Calculated properties

When YTaO4 (space group P-4m2) is calculated with r2SCAN (remark: doubtful: it includes the strain energy of another functional's geometry), the enthalpy of formation is -3.35 eV per atom. When YTaO4 (M' monoclinic, P2/c) is measured, the formation enthalpy is -2067 kJ/mol, or -3.571 eV/atom (powder, 298 K, oxide melt solution calorimetry with literature oxide enthalpies).
When TiZr2Hf2N5 (space group Immm, orthorhombic) is calculated with PET-OMat-S (machine-learned potential), the enthalpy of formation is -1.78 eV per atom.
When Zn4SSe2Te (space group Pm, monoclinic) is calculated with PET-MAD-S 1.6 (machine-learned potential), the enthalpy of formation is -0.80 eV per atom.
We ran rVV10 on VLaS4 (space group P2/m, monoclinic) (remark: doubtful: it includes the strain energy of another functional's geometry) and found that its enthalpy of formation is -1.24 eV per atom.
We ran LDA on Sc2Se2Te (space group I-4m2, tetragonal) and found that its enthalpy of formation is -1.35 eV per atom.
We ran rev-vdW-DF2 on Sb2O2Te (space group R3m, rhombohedral) and found that its enthalpy of formation is -0.65 eV per atom.
We ran LDA on In4P2AsSb (space group Pmm2, orthorhombic) (remark: doubtful: it includes the strain energy of another functional's geometry) and found that its enthalpy of formation is -0.15 eV per atom.
When HfZrO4 (space group Cmmm) is calculated with vdW-DF-cx (remark: doubtful: it includes the strain energy of another functional's geometry), the enthalpy of formation is -3.63 eV per atom.
When ordered Hg0.5Zn0.5S (space group P3m1, trigonal) is calculated with LDA, the enthalpy of formation is -0.53 eV per atom.
When SbGaN2 (space group P3m1, trigonal) is calculated with MACE-MPA-0 (machine-learned potential), the enthalpy of formation is 0.12 eV per atom.
When LaNbO4 (space group Cmmm) is calculated with PBE (remark: doubtful: it includes the strain energy of another functional's geometry), the enthalpy of formation is -2.83 eV per atom.
When MnNi (space group P4/mmm, tetragonal) is calculated with r²SCAN+rVV10, the enthalpy of formation is -0.23 eV per atom.
We ran r2SCAN on GaBa2SbO6 (space group P4/mmm, tetragonal) and found that its enthalpy of formation is -2.39 eV per atom.
When Al5Ag5Eu2 (space group Pmmm, orthorhombic) is calculated with PBE+U, the enthalpy of formation is -0.29 eV per atom.
We ran PBE on Li2BiSbF12 (space group P-1) and found that its enthalpy of formation is -2.36 eV per atom.
When GaAlMgO4 (space group Imma, orthorhombic) is calculated with LDA, the enthalpy of formation is -2.82 eV per atom.